Crystal  Space group  measured  Theory  Result
monoclinic AlI$_{3}$  P2$_{1}$/c  -  r2SCAN, corrected for spin-orbit coupling  calculated minimum direct band gap 3.46 eV
cubic Cu$_{2}$MnIn  Fm-3m  -  DFT (r2SCAN)  μ$_{spin}$(Mn) 4.00 Bohr magnetons
cubic Mg$_{3}$Al$_{2}$Si$_{3}$O$_{12}$  Ia-3d  volume = 9.40 Å³/atom (diffraction)  AM05  V/N 9 Å³ per atom
monoclinic Re$_{4}$Si$_{7}$  Cm  -  DFT (LDA)  lattice parameter a 22.961 Å; b-axis length 3.115 Å; lattice parameter c 8.241 Å; interaxial angle β 92.72 deg
rock salt NaF  -  longitudinal speed of sound = 5.666 km/s (isotropic speed), transverse speed of sound = 3.34 km/s (rock salt, polycrystal), Debye temperature = 492 K (NaCl structure, 298 K, from elastic constants)  BLYP  longitudinal acoustic velocity (v$_{L}$) 5.61 km/s; shear-wave speed 3.33 km/s; T$_{D}$ 465 K
orthorhombic Sb2Se3  Pnma  volume = 27.09 Å³/atom (diffraction)  AM05  V/N 28 Å³ per atom
C15 HfCo2  Fd-3m  formation enthalpy = -0.4084 eV/atom (298 K, direct synthesis calorimetry)  r2SCAN+D3  E$_{form}$ -0.3 eV atom⁻¹
ScAlO3 perovskite  Pnma  shear modulus = 140 GPa (perovskite, isotropic aggregate value)  rVV10  aggregate shear modulus 116 GPa; orientation-averaged Young's modulus 293 GPa; polycrystalline Poisson's ratio ν 0.264; elastic stiffness constant C$_{11}$ 418 GPa; elastic stiffness constant C$_{12}$ 147 GPa; elastic stiffness constant C$_{13}$ 126 GPa